| Compound | Symmetry | System | experiment | Functional | Result |
|---|---|---|---|---|---|
| tetragonal CsAuSn14Te14 | I4/m | - | - | r²SCAN+rVV10 | average volume per atom 31.8 Å³/atom |
| orthorhombic HfTa | Cmmm | - | - | r2SCAN meta-GGA | bulk modulus 146 GPa |
| hexagonal InTaO2 | P6_3/mmc | - | - | r²SCAN+rVV10 | crystal density 10.08 g cm⁻³; E_compound − E_competing phases 122 meV/atom; energy of cohesion 6.25 eV atom⁻¹; N(E_F) 0.29 per eV per atom |
| TaNb2SnC2 | P63/mmc | - | - | r2SCAN meta-GGA | crystal density 9.98 g cm⁻³; E_compound − E_competing phases 32 meV/atom; energy of cohesion 7.10 eV atom⁻¹; N(E_F) 0.40 per eV per atom |
| BaCHF2 | P-3 | - | - | r²SCAN+rVV10 | magnetization M 0.00 μB per atom |
| tetragonal PbZr31O64 | P-42m | - | - | G0W0 with the Bethe-Salpeter equation (from r²SCAN) | theoretical G0W0+BSE optical gap 3.91 eV; theoretical binding energy of the exciton associated with the optical gap 0.59 eV |
| orthorhombic ScFeGe2 | Pbam | (010) surface | - | r2SCAN meta-GGA | work function Φ 3.37 eV |
| rucklidgeite (PbBi2Te4) | - | - | - | r²SCAN+rVV10 | magnetization M 0.00 μB per atom |
| YPtPb | P-62m | - | - | DFT (PBEsol) | heat of formation -0.87 eV atom⁻¹ |
| orthorhombic Sb2Te3 (antimony telluride) | Pnma | - | Sb2Te3 (R-3m): formation enthalpy = -58.9 kJ/mol (at 298 K, by electromotive force measurements) | r²SCAN+D4 | heat of formation -0.10 eV atom⁻¹ |
| monoclinic Tl2Ge7S8 | P2_1/c | - | - | HSE06 hybrid DFT | theoretical direct band gap 1.55 eV |
| alpha-tin monosulfide | Pnma | (100) surface | ionisation energy = 4.87 eV (orthorhombic (GeS-type, Pnma), (100) face, XPS secondary cut-off) | r²SCAN+rVV10 | valence band maximum below the vacuum level 4.61 eV |
| cubic Cd4Te3Se | P-43m | - | - | r²SCAN+rVV10 | elongation of the Wulff shape 1; particle flatness (Wulff model) 1; Wulff area ratio A_{hkl}/A_total for the dominant form 93 %; surface energy weighted by Wulff facet area fractions 0.39 J/m2; E_form (5 nm NP) -0.454 eV atom⁻¹; equilibrium morphology sphericity 0.92 |
| rhombohedral Ni3V2O8 (nickel orthovanadate) | R-3m | - | - | r²SCAN+U | heat of formation -1.88 eV atom⁻¹ |
| cubic Ta2O5 (tantalum pentoxide) | Fm-3m | (100) surface | - | r2SCAN meta-GGA | valence band maximum below the vacuum level 7.30 eV |
| monoclinic Ca2SbN3 | C2/m | - | - | DD-r²SCANH with spin-orbit coupling | theoretical bandgap energy 2.66 eV |